Simulation summary

hexagonal Ca2Sn in P-62m by r2SCAN+rVV10 -> volume 31.9 Å³/atom
rhombohedral Sc2SbSe in R-3m by DFT-PBEsol -> volume 21.9 Å³/atom
Sn3VMo3SbO16 in P21/m by DFT (r2SCAN) -> volume 17.2 Å³/atom
trigonal Ti4Au5C3 in P-3m1 by DFT (r2SCAN) -> volume 14.0 Å³/atom
Bi2O3 in R3 by DFT (r2SCAN) -> volume 16.9 Å³/atom [expt.: Bi2O3 (P-421c): volume 16.91 Å³/atom (diffraction)]
cubic CoNi12Ga3 in Im-3m by DFT (r2SCAN) -> volume 11.0 Å³/atom
LiSr7Ta4V4O24 in P1 by r2SCAN+U -> volume 12.3 Å³/atom
PbO2 in Pbcn by DFT (r2SCAN) -> volume 13.9 Å³/atom [expt.: PbO2 (P42/mnm): volume 13.87 Å³/atom (diffraction)]